Task: estimate the Stillinger-Weber (force field) result for ordered Cd₀.₅Zn₀.₅Se₀.₅Te₀.₅ in P3m1 (-0.8% axial strain in the [112̄0] direction).
Answer: volume 28 Å³/atom

Q: What does GGA-PBE give for Co1 Fe3 Pt4 in C2/m?
A: The volume is 14 Å³/atom.

Task: estimate the r2SCAN meta-GGA result for Ba3 Hf1 O9 Ti2 in Pmm2 (+1.6% strain along [010], no Poisson relaxation).
Answer: energy relative to the unstrained structure 2.856 meV atom⁻¹ and stress along the uniaxial loading direction (positive for tension) 4.622 GPa

Q: What does rSCAN give for LaFe3Si2 in P6/mmm (+2.4% biaxial strain in the (0001) plane, other dimensions held) (remark: doubtful)?
A: The energy relative to the unstrained structure is 12.99 meV atom⁻¹.

Q: What does DFT-LDA give for 1T-HfSe₂ in P3̄m1 (biaxially strained by -1% in the (0001) plane) (remark: without LO-TO splitting)?
A: The highest optical phonon frequency at Γ is 225 cm-1.

Task: estimate the PET-OMat-S (machine-learned potential) result for Bi3 Lu3 Pd1 Pt2 in Imm2.
Answer: E_f -0.9 eV atom⁻¹

Task: estimate the GGA-PBE result for Hf6TaC7 in R-3m.
Answer: density 12.85 g/cm³, average nearest-neighbor distance 2.297 Å, a-axis lattice constant 3.266 Å, lattice constant c 56.05 Å and average nearest-neighbor distance at the 6-coordinate Ta site 2.266 Å

Task: estimate the GGA-PBE result for ordered PbTi₀.₅Hf₀.₅O₃ in P4/mmm (at 2 GPa).
Answer: orientationally averaged effective hole mass (harmonic average) 0.415 m_e

As measured, ZnF2 (P42/mnm) has a volume of 11.56 Å³/atom (diffraction).
Q: What does GGA-PBE give for rutile ZnF₂ in P4₂/mnm?
A: The volume is 12 Å³/atom.

Task: estimate the GGA-PBE result for In2Al2AsSb3 in Imm2 (at 0.5 GPa).
Answer: volume 25 Å³/atom

Q: What does GGA-PBEsol give for ordered Sr₀.₅Ca₀.₅TiO₃ in I4̄2m (remark: doubtful)?
A: The electron effective mass m* is 0.82 m_e.

In experiments on Ir (Fm-3m), the volume is 14.15 Å³/atom (diffraction).
Task: estimate the GFN1-xTB (tight binding) result for Ir in Fd3̄m.
Answer: volume 16 Å³/atom